Computed values

Experimentally, SrGeO3 (triclinic, P-1) has a density of 4.47 g/cm³ (direct density measurement).
Q: What does DFT-r2SCAN give for pseudowollastonite-type SrGeO3?
A: The density is 4.33 g/cm^3, the energy above the convex hull of competing phases is -35 meV/atom and the E_coh per atom is 5.36 eV/atom.

Q: What does DFT-HSE06 give for triclinic ZnIn3AsS4 (space group P1, #1)?
A: The computed band gap is 2.14 eV.

Task: estimate the r²SCAN+U result for monoclinic RbCo2F6 (space group P21/m, #11).
Answer: largest atomic magnetic moment 3.06 μ_B, volume magnetization μ0M 0.09 T and energy advantage of parallel spin alignment over the best alternative arrangement -91.5 meV per magnetic atom

Task: estimate the vdW-DF-cx result for tetragonal Ca2BrClF2 (space group P4mm, #99).
Answer: average volume per atom 18.1 Å³/atom

Q: What does DFT-r2SCAN give for tetragonal Cu5O8 (space group I-4m2, #119)?
A: The average volume per atom is 10.5 Å³/atom.

Q: What does r²SCAN+rVV10 give for cubic Ag2PtCl6 (space group Fm-3m, #225)?
A: The total magnetic moment per atom is 0.00 μB/atom.

Q: What does PBEsol+DMFT at 1200 K with no 4f levels on trivalent Yb give for cubic Yb6Ni3Al7O24 (space group I-43d, #220) (double counting: following, kelvin: 1200)?
A: The proportion of states on the magnetic ions at the poorer edge of the DMFT band gap, defined as 0 if the gap is absent or set by a broad band is 47 %.

Task: estimate the DFT-HSE06 result for NaInF4 (space group I41/amd).
Answer: average volume per atom 12.1 Å³/atom

Experimentally, LiFe2F6 (P42nm) has a volume of 11.34 Å³/atom (diffraction).
Task: estimate the r²SCAN+U result for LiFe2F6 (space group P321).
Answer: average volume per atom 11.4 Å³/atom

Q: What does r²SCAN+rVV10 give for trigonal Y2FeBr2 (space group P-3m1, #164)?
A: The average volume per atom is 26.8 Å³/atom.

Task: estimate the DFT-r2SCAN result for cubic NaScO2 (space group Fd-3m, #227).
Answer: total magnetic moment per atom 0.00 μB/atom

Task: estimate the DFT-PBE result for cubic BaB3C3 (space group Pm-3n, #223).
Answer: density 5.46 g/cm^3, energy above the convex hull of competing phases 534 meV/atom, E_coh per atom 6.05 eV/atom and total DOS at the Fermi energy 0.14 per eV per atom

Task: estimate the r²SCAN+D4 result for monoclinic HgCH3Cl (space group P21/m, #11).
Answer: magnitude of the lattice energy 71.4 kJ/mol

Task: estimate the r²SCAN+U fit to orders, mean field result for rhombohedral CoPtF6 (space group R-3, #148).
Answer: TC^MFA (total-energy mapping) 11 K

Task: estimate the an independent-particle absorption spectrum (r²SCAN, shifted to HSE06's gap) result for tetragonal LuYTaVO8 (space group I-4, #82) (gap: HSE06, wavelength: 589, thickness: 500).
Answer: computed energy of the absorption threshold above the fundamental gap 0.03 eV, difference in optical absorption threshold between polarizations 0.12 eV, absorption coefficient at 589 nm 0.00 per μm, theoretical maximum solar cell efficiency for a film 500 nm thick 0.0 %, index of refraction at 589 nm 2.16 and birefringence Δn at 589 nm 0.093

Q: What does r²SCAN+rVV10 give for CsRb2P (space group Fm-3m)?
A: The density is 3.87 g/cm^3, the energy above the convex hull of competing phases is 0 meV/atom and the E_coh per atom is 1.81 eV/atom.